DFT-PBE run on In2AlN3 in R3 finished: cell volume per atom = 14.1 Å^3/atom
SevenNet-0 (machine-learned potential) run on ordered In0.5Al0.5Sb in P3m1 finished: cell volume per atom = 33.2 Å^3/atom
DFT (r2SCAN) run on Ga7Te10 (gallium telluride) in R32 finished: cell volume per atom = 32.5 Å^3/atom; vs expt.: volume 31.10 Å³/atom (diffraction)
DFT-PBEsol run on Hg4PbSiP4 in Amm2, P = 1 GPa finished: cell volume per atom = 22.5 Å^3/atom
DFT-PBE run on NbWCr2N2 in P4/nmm, -0.75% biaxial strain in the (100) plane finished: cell volume per atom = 10.9 Å^3/atom
DFT-PBE run on Sc5N4P in R-3m finished: cell volume per atom = 12.7 Å^3/atom
DFT-PBEsol run on MgCl2 (magnesium chloride) in Pnnm finished: cell volume per atom = 21.3 Å^3/atom; vs expt.: MgCl2 (P-3m1): volume 22.68 Å³/atom (diffraction)
CHGNet 0.3.0 (machine-learned potential) run on WAs in I41md finished: cell volume per atom = 16.5 Å^3/atom
rev-vdW-DF2 run on Ta3Nb3Br16 in Cm, +0.5% biaxial strain in the (001) plane finished: cell volume per atom = 25.9 Å^3/atom
DFT-PBE run on KLaRu2O6 (potassium lanthanum ruthenium oxide) in P4/mmm (remark: doubtful) finished: cell volume per atom = 12.5 Å^3/atom
DFT-PBE run on In3Hg5O4 in C2/m, at 5 GPa finished: cell volume per atom = 18.6 Å^3/atom
DFT-PBE run on In3P2As in Imm2 finished: cell volume per atom = 27.5 Å^3/atom